Within DFT (r2SCAN), Rh2Ba2Si3Ge3 [C2, monoclinic] ([001] axis strained uniaxially by -0.75%) is found to have a cell volume per atom of 20.3 A^3/atom.
Within HISS, BaSiN2 [I-42d] (remark: without LO-TO splitting) is found to have a maximum zone-center phonon frequency (no LO-TO splitting) of 1041 cm^-1.
Within r2SCAN+SOC, Cu3PTe4 [P-43m, cubic] is found to have a DOS within ~0.2 eV of EF of 0.364 states/eV per atom.
Cu5Ag [P4/mmm, tetragonal] (external pressure of 5 GPa) was studied in DFT (r2SCAN), where its volume change equals -3.077 %.
As measured, unstrained CdAg2GeS4 (Pna21) has a band gap of 2.32 eV (UV/vis/NIR diffuse reflectance). CdAg2GeS4 [I-42m, tetragonal] ([100] axis strained uniaxially by -1%) was studied in B3LYP, where its calculated band gap equals 1.94 eV.
MgAl2SnO6 [R3] was studied in DFT-PBEsol, where its elastic Debye temperature θD equals 728.6 K.
Within DFT (r2SCAN), Sc2GaN3 [Pmmm] is found to have a formation enthalpy of -1.48 eV atom⁻¹.
Within PBEsol+D3, Ca4O3F2 [C2/m] (remark: doubtful) is found to have a direction-averaged hole mass mh (harmonic mean) of 1.583 m_e.
Within optB88-vdW, Pb3SnTe4 [R-3m] is found to have a formation enthalpy of -0.39 eV atom⁻¹.
Experiment gives unstrained HO (P41212) a volume of 8.24 Å³/atom (diffraction). Within PET-OMat-S+D3(BJ) (machine-learned potential), solid hydrogen peroxide (HO) (+2.4% biaxial strain parallel to (110)) is found to have a cell volume per atom of 8.1 A^3/atom.
Ga2ZnSiP4 [I-42m, tetragonal] was studied in hybrid DFT (HSE06), where its calculated smallest direct gap equals 2.178 eV.
CrHf2N [R-3m, rhombohedral] was studied in PBEsol+DMFT, where its max. long-lived d moment (PM state) equals 4.329 μB and its max. instantaneous d moment equals 4.423 μB.